Simulation summary

KRbCaZn2Se4 in Cm; SevenNet-l3i5+D3(BJ) (machine-learned potential); volume 26.8 Å³/atom
rhombohedral Ga3Al2P4Bi in R3m; SOGGA; volume 21.9 Å³/atom
tetragonal Cu8Co in I4/mmm; DFT (PBEsol); volume 11.2 Å³/atom
tetragonal KRb2TeF in P4/mmm; DFT (PBEsol); volume 31.4 Å³/atom
MoNi5 in P-62m; OFR2; volume 11.1 Å³/atom
V3Ir in Fm-3m; PET-MAD-S 1.6 (machine-learned potential); volume 13.4 Å³/atom [observed: V3Ir (Pm-3n): volume 13.70 Å³/atom (diffraction)]
rhombohedral CuSr2O2Br in R-3m; optB88-vdW; volume 22.2 Å³/atom [observed: volume 22.21 Å³/atom (diffraction)]
tetragonal LaCaBa10 in I4/mmm, +1% isotropic strain within the (100) plane; DFT (r2SCAN); volume 60.7 Å³/atom
monoclinic ordered Zn0.5Hg0.5Se in Cm; DFT (LDA); volume 24.8 Å³/atom
trigonal ordered Rb0.5K0.5AuSe in P-3m1; optPBE-vdW; volume 29.4 Å³/atom
cubic CdBa2H6 in Fm-3m; DFT (r2SCAN); volume 15.2 Å³/atom
orthorhombic NiAuLaCa in Amm2; PET-OMat-S (machine-learned potential); volume 24.9 Å³/atom